First-principles data

CuAl4InO8 (R3m) by HSEsol → cell volume per atom 9.8 Å^3/atom
Sr3STe2 (I4/mmm) by PET-OMat-S (machine-learned potential) → cell volume per atom 34.7 Å^3/atom
BiO2 (C2/c), -2.4% uniaxial strain along [100] by PET-OMat-S (machine-learned potential) → cell volume per atom 14.7 Å^3/atom; vs observed: unstrained BiO2 (C2/c): volume 13.98 Å³/atom (diffraction)
BiSb3 (R-3m) by SevenNet-l3i5 (machine-learned potential) → cell volume per atom 33.4 Å^3/atom
ZrVC (C2/m) by r2SCAN → cell volume per atom 14.0 Å^3/atom
K2ScSbTe3S (Pm), +2.4% uniaxial strain along [001] by r2SCAN → cell volume per atom 32.5 Å^3/atom
ScZrMn4 (F-43m) by HSE06 (remark: doubtful) → cell volume per atom 19.6 Å^3/atom
L12 Ag3Mg by EAM (force field) → cell volume per atom 18.2 Å^3/atom; vs observed: volume 17.34 Å³/atom (diffraction)
Ga5N4 (R-3m) by vdW-DF3-opt1 → cell volume per atom 10.6 Å^3/atom
ordered SrCd2Al0.5In0.5Si (C2), at 1 GPa by HSE06 → cell volume per atom 23.6 Å^3/atom
MoIrPt8 (P4/m) by r2SCAN → cell volume per atom 15.1 Å^3/atom
TaTiSi (Cmcm) by MACE-MPA-0 (machine-learned potential) → cell volume per atom 15.8 Å^3/atom
beta-NiMn, +4.5% uniaxial strain along [001] by rMS-RPBEl → cell volume per atom 12.4 Å^3/atom; vs observed: unstrained NiMn (Pm-3m): volume 13.23 Å³/atom (diffraction)
Ag2CdSiS4 (Pmn2_1) by MACE-MPA-0+D3(BJ) (machine-learned potential) → cell volume per atom 22.0 Å^3/atom
iron disilicide (FeSi2) (P4/mmm) by PBEsol → cell volume per atom 12.3 Å^3/atom; vs observed: volume 12.47 Å³/atom (diffraction)
SrNi2As2 (I4/mmm) by PBEsol → cell volume per atom 17.1 Å^3/atom
ordered Sn0.5Si0.5O2 (I4_1/a) by PBEsol → cell volume per atom 9.8 Å^3/atom
YNi2Zn4 (I4/mmm) by SevenNet-l3i5 (machine-learned potential) → cell volume per atom 15.0 Å^3/atom
CoCu2Sn2 (P3m1), at 16 GPa by r²SCAN+rVV10 → cell volume per atom 14.5 Å^3/atom
PdNi2Zn3 (P4/mmm) by PBEsol → cell volume per atom 12.2 Å^3/atom
AuZn4 (I4/mmm) by MACE-MPA-0 (machine-learned potential) → cell volume per atom 15.7 Å^3/atom
LaGa6AlN8 (P-42m) by PBEsol → cell volume per atom 12.3 Å^3/atom
SrTeO4 (R-3m) by N12 → cell volume per atom 12.5 Å^3/atom; vs observed: SrTeO4 (Pbcn): volume 15.40 Å³/atom (295 K, diffraction)
ordered Hf0.5Zr0.5O2 (Pc) by r2SCAN → cell volume per atom 11.3 Å^3/atom